Computed values

At the OFR2 level, tetragonal Au8Mo (space group #139) shows a net magnetization of 0.36 Bohr magnetons per atom. According to HISS+SOC, hexagonal Cu4LaLuNi6 (space group #191) has a theoretical E_gap of 0.00 eV. At the optB88-vdW level, rhombohedral Ga2O3 (space group #160) shows an atomic volume of 10.7 Å^3/atom. Experimentally, Ga2O3 (C2/m) has a volume of 10.44 Å³/atom (273 K, diffraction). According to HSE06 hybrid DFT, rhombohedral Cd4MnSeTe4 (space group #160) (remark: not the ground state) has a theoretical E_gap of 1.08 eV. According to r2SCAN meta-GGA, hexagonal SiTi (space group #194) (remark: without LO-TO splitting) has an ω_max(Γ) of 439 cm⁻¹. According to DFT (PBEsol), cubic HfIrSn (space group #216) has a c44 of 43.05 GPa, a Poisson's ratio from the Hill-averaged bulk and shear moduli of 0.365, a longitudinal sound speed in the polycrystalline material of 4.149 km/s, an aggregate shear-wave velocity VS of 1.913 km/s and a θD^el of 233.5 K. According to DFT-LDA, tetragonal CoLaP (space group #109) (+1.6% biaxial strain in the (001) plane) has an electronic DOS in a window of about ±0.2 eV centered on the Fermi energy of 1.049 states/eV per atom, a strain energy Es of 5.671 meV/atom and a mean in-plane normal stress in the tension-positive convention of 2.977 GPa. At the HSE06 hybrid DFT level, tetragonal Au2V3 (space group #139) shows an electronic DOS in a window of about ±0.2 eV centered on the Fermi energy of 0.525 states/eV per atom. According to r2SCAN meta-GGA, hexagonal AsAuSr (space group #187) (on the lattice of SrAuP) has a ⟨dNN⟩ of 2.758 Å and an As-site bond length averaged over the 3 nearest neighbours of 2.487 Å. According to r2SCAN+D4, AgKH2 (space group R3m) has a theoretical E_gap of 1.09 eV. According to DFT (PBEsol), Ta3NbRh4In2 (space group Amm2) (+1.6% biaxial strain in the (010) plane, other dimensions held) (remark: without LO-TO splitting) has an ω_max(Γ) of 230 cm⁻¹. According to r2SCAN meta-GGA, orthorhombic CTa (space group #63) has a mass density of 13.04 g/cm3, a ⟨dNN⟩ of 2.183 Å, an a-axis lattice constant of 3.115 Å, a length of lattice vector b of 10.27 Å, a unit-cell edge length c of 3.071 Å and a C-site bond length averaged over the 2 nearest neighbours of 2.185 Å. Experimentally, CTa (NaCl type, Fm-3m) has a density of 14.53 g/cm³ (theoretical density). According to r2SCAN meta-GGA, tetragonal Ba4CdTe5 (space group #139) has a ΔHf of -1.69 eV atom⁻¹. At the LAK level, trigonal GeSiV (space group #153) shows a theoretical E_gap of 0.00 eV. At the r2SCAN+D3(BJ) level, B11 CuTi (+1.5% biaxial strain in the (110) plane) shows an electronic DOS in a window of about ±0.2 eV centered on the Fermi energy of 0.574 states/eV per atom, an average Fermi velocity of 3.998 10⁵ m/s, a strain energy Es of 5.437 meV/atom and a mean in-plane normal stress in the tension-positive convention of 4.009 GPa. At the DFT (PBEsol) level, PbSiGe2 (space group C2/m) (+1% uniaxial strain along [010]) shows a lowest zone-center optical phonon frequency (negative if imaginary) of 29.95 cm⁻¹.